Computed values

r²SCAN+rVV10 predicts that Cu2CdSnTe2S2 [Fmm2] has a bulk modulus divided by modulus of rigidity of 2.87, a vl of 3.98 km s⁻¹, a shear wave velocity of 1.94 km s⁻¹, a mean sound speed of 2.18 km s⁻¹, a Debye temperature θD of 222 K and a lower limit of lattice thermal conductivity of 0.51 W/m-K. r²SCAN+rVV10 gives TlNdS2 [R-3m] a bulk modulus divided by modulus of rigidity of 1.81, a vl of 3.70 km s⁻¹, a shear wave velocity of 2.09 km s⁻¹, a mean sound speed of 2.32 km s⁻¹, a Debye temperature θD of 228 K and a lower limit of lattice thermal conductivity of 0.48 W/m-K. r²SCAN+rVV10 predicts that La5PtSb2 [Pbam] (remark: metallic, and in good metals electrons carry most of the heat) has a bulk modulus divided by modulus of rigidity of 2.07, a vl of 3.47 km s⁻¹, a shear wave velocity of 1.88 km s⁻¹, a mean sound speed of 2.10 km s⁻¹, a Debye temperature θD of 198 K and a lower limit of lattice thermal conductivity of 0.40 W/m-K. DFT (r2SCAN) predicts that Ba3Mg2Zn4 [C2/m] (remark: metallic, and in good metals electrons carry most of the heat) has a bulk modulus divided by modulus of rigidity of 2.55, a vl of 3.04 km s⁻¹, a shear wave velocity of 1.54 km s⁻¹, a mean sound speed of 1.73 km s⁻¹, a Debye temperature θD of 164 K and a lower limit of lattice thermal conductivity of 0.35 W/m-K. DFT (r2SCAN) predicts that Hf2FeNiIr2Al2 [P-4m2] (remark: metallic, and in good metals electrons carry most of the heat) has a bulk modulus divided by modulus of rigidity of 2.67, a vl of 4.75 km s⁻¹, a shear wave velocity of 2.38 km s⁻¹, a mean sound speed of 2.67 km s⁻¹, a Debye temperature θD of 324 K and a lower limit of lattice thermal conductivity of 0.88 W/m-K. DFT (r2SCAN) gives LaCu4Si3 [P4/mmm] (remark: metallic, and in good metals electrons carry most of the heat) a bulk modulus divided by modulus of rigidity of 1.98, a vl of 5.59 km s⁻¹, a shear wave velocity of 3.07 km s⁻¹, a mean sound speed of 3.42 km s⁻¹, a Debye temperature θD of 406 K and a lower limit of lattice thermal conductivity of 1.0 W/m-K. DFT (r2SCAN) gives TiPd8 [I4/mmm] (remark: metallic, and in good metals electrons carry most of the heat) a bulk modulus divided by modulus of rigidity of 3.14, a vl of 4.91 km s⁻¹, a shear wave velocity of 2.32 km s⁻¹, a mean sound speed of 2.61 km s⁻¹, a Debye temperature θD of 316 K and a lower limit of lattice thermal conductivity of 0.88 W/m-K. DFT (r2SCAN) gives Ti2Mn4Al3C3 [C2/c] (remark: metallic, and in good metals electrons carry most of the heat) a bulk modulus divided by modulus of rigidity of 1.20, a vl of 7.28 km s⁻¹, a shear wave velocity of 4.58 km s⁻¹, a mean sound speed of 5.04 km s⁻¹, a Debye temperature θD of 657 K and a lower limit of lattice thermal conductivity of 1.8 W/m-K. DFT (r2SCAN) predicts that MnRuIrGe [F-43m] (remark: metallic, and in good metals electrons carry most of the heat) has a bulk modulus divided by modulus of rigidity of 2.26, a vl of 5.45 km s⁻¹, a shear wave velocity of 2.88 km s⁻¹, a mean sound speed of 3.22 km s⁻¹, a Debye temperature θD of 400 K and a lower limit of lattice thermal conductivity of 1.1 W/m-K. DFT (r2SCAN) gives Ba4Ti11O26 [P1] a bulk modulus divided by modulus of rigidity of 1.99, a vl of 6.55 km s⁻¹, a shear wave velocity of 3.59 km s⁻¹, a mean sound speed of 4.00 km s⁻¹, a Debye temperature θD of 506 K and a lower limit of lattice thermal conductivity of 1.4 W/m-K. DFT (r2SCAN) gives CaMn4Al8 [I4/mmm] (remark: metallic, and in good metals electrons carry most of the heat) a bulk modulus divided by modulus of rigidity of 1.19, a vl of 6.74 km s⁻¹, a shear wave velocity of 4.24 km s⁻¹, a mean sound speed of 4.67 km s⁻¹, a Debye temperature θD of 552 K and a lower limit of lattice thermal conductivity of 1.3 W/m-K. DFT (r2SCAN) predicts that Y3RhIr2In3 [P-62m] (remark: metallic, and in good metals electrons carry most of the heat) has a bulk modulus divided by modulus of rigidity of 3.04, a vl of 4.16 km s⁻¹, a shear wave velocity of 1.99 km s⁻¹, a mean sound speed of 2.24 km s⁻¹, a Debye temperature θD of 241 K and a lower limit of lattice thermal conductivity of 0.59 W/m-K. DFT (r2SCAN) predicts that Ba6IrAgAu2 [R3] (remark: metallic, and in good metals electrons carry most of the heat) has a bulk modulus divided by modulus of rigidity of 2.27, a vl of 2.31 km s⁻¹, a shear wave velocity of 1.22 km s⁻¹, a mean sound speed of 1.36 km s⁻¹, a Debye temperature θD of 116 K and a lower limit of lattice thermal conductivity of 0.22 W/m-K. DFT (r2SCAN) predicts that filled skutterudite LaRu4As12 [Im-3] (remark: metallic, and in good metals electrons carry most of the heat) has a bulk modulus divided by modulus of rigidity of 1.66, a vl of 5.66 km s⁻¹, a shear wave velocity of 3.27 km s⁻¹, a mean sound speed of 3.63 km s⁻¹, a Debye temperature θD of 410 K and a lower limit of lattice thermal conductivity of 0.98 W/m-K. In the lab, it shows a Debye temperature of 355 K (polycrystal, calorimetric, relaxation calorimetry). DFT (r2SCAN) predicts that LiLa2VO6 [P-1] has a bulk modulus divided by modulus of rigidity of 2.34, a vl of 5.63 km s⁻¹, a shear wave velocity of 2.94 km s⁻¹, a mean sound speed of 3.28 km s⁻¹, a Debye temperature θD of 406 K and a lower limit of lattice thermal conductivity of 1.1 W/m-K. DFT (r2SCAN) predicts that YHfRh2 [P4/mmm] (remark: metallic, and in good metals electrons carry most of the heat) has a bulk modulus divided by modulus of rigidity of 3.76, a vl of 4.38 km s⁻¹, a shear wave velocity of 1.94 km s⁻¹, a mean sound speed of 2.19 km s⁻¹, a Debye temperature θD of 247 K and a lower limit of lattice thermal conductivity of 0.66 W/m-K. DFT (r2SCAN) gives Tm2MoO6 [C2/c] a bulk modulus divided by modulus of rigidity of 2.29, a vl of 5.23 km s⁻¹, a shear wave velocity of 2.75 km s⁻¹, a mean sound speed of 3.08 km s⁻¹, a Debye temperature θD of 398 K and a lower limit of lattice thermal conductivity of 1.1 W/m-K. r²SCAN+rVV10 gives La6S5 [C2/m] (remark: metallic, and in good metals electrons carry most of the heat) a bulk modulus divided by modulus of rigidity of 1.95, a vl of 4.73 km s⁻¹, a shear wave velocity of 2.61 km s⁻¹, a mean sound speed of 2.91 km s⁻¹, a Debye temperature θD of 287 K and a lower limit of lattice thermal conductivity of 0.61 W/m-K. DFT (r2SCAN) predicts that Sr3CaCu4O8 [Pmmm] has a bulk modulus divided by modulus of rigidity of 1.72, a vl of 6.36 km s⁻¹, a shear wave velocity of 3.64 km s⁻¹, a mean sound speed of 4.04 km s⁻¹, a Debye temperature θD of 514 K and a lower limit of lattice thermal conductivity of 1.4 W/m-K. DFT (r2SCAN) predicts that DyPtIn [P-62m] (remark: metallic, and in good metals electrons carry most of the heat) has a bulk modulus divided by modulus of rigidity of 3.20, a vl of 3.61 km s⁻¹, a shear wave velocity of 1.69 km s⁻¹, a mean sound speed of 1.91 km s⁻¹, a Debye temperature θD of 204 K and a lower limit of lattice thermal conductivity of 0.50 W/m-K. DFT (r2SCAN) predicts that Mg2Cu3Al [P63/mmc] (remark: metallic, and in good metals electrons carry most of the heat) has a bulk modulus divided by modulus of rigidity of 1.62, a vl of 5.98 km s⁻¹, a shear wave velocity of 3.48 km s⁻¹, a mean sound speed of 3.86 km s⁻¹, a Debye temperature θD of 470 K and a lower limit of lattice thermal conductivity of 1.2 W/m-K. DFT (r2SCAN) gives Sc3PdAl3Sn2 [P-62m] (remark: metallic, and in good metals electrons carry most of the heat) a bulk modulus divided by modulus of rigidity of 1.77, a vl of 5.55 km s⁻¹, a shear wave velocity of 3.15 km s⁻¹, a mean sound speed of 3.50 km s⁻¹, a Debye temperature θD of 387 K and a lower limit of lattice thermal conductivity of 0.91 W/m-K. DFT (r2SCAN) predicts that TaMnIr2 [P4/mmm] (remark: metallic, and in good metals electrons carry most of the heat) has a bulk modulus divided by modulus of rigidity of 2.08, a vl of 4.84 km s⁻¹, a shear wave velocity of 2.62 km s⁻¹, a mean sound speed of 2.92 km s⁻¹, a Debye temperature θD of 354 K and a lower limit of lattice thermal conductivity of 0.93 W/m-K. r²SCAN+rVV10 gives Ba3SiS5 [I4/mcm] a bulk modulus divided by modulus of rigidity of 1.69, a vl of 4.44 km s⁻¹, a shear wave velocity of 2.56 km s⁻¹, a mean sound speed of 2.84 km s⁻¹, a Debye temperature θD of 283 K and a lower limit of lattice thermal conductivity of 0.60 W/m-K.